At the DFT-LDA level, TaNb2N3 in Cmcm (Cmcm site ordering, fraction of unlike pairs = 56%) (remark: doubtful: it includes the strain energy of another functional's geometry) shows an energy relative to the Amm2 order of -1.080 meV/atom.
At the DFT (PBE) level, Fe5CoB6 in Amm2 (under biaxial strain of +3.6% in the (100) plane) shows a longest distance from Fe to its first shell of neighbours of 2.225 Å and a strain normal to the (100) plane of -3.119 %.
At the SevenNet-0 (machine-learned potential) level, MnFeCo3Ni3 in P-4m2 shows a formation energy of 0.02 eV/atom.
Experiment gives GaAlO3 (alloy, R-3c) a band gap of 6.45 eV (film, XPS energy-loss onset). According to HSEsol, monoclinic GaAlO3 in C2/m (+0.8% [100] uniaxial strain) has a calculated smallest direct gap of 5.333 eV.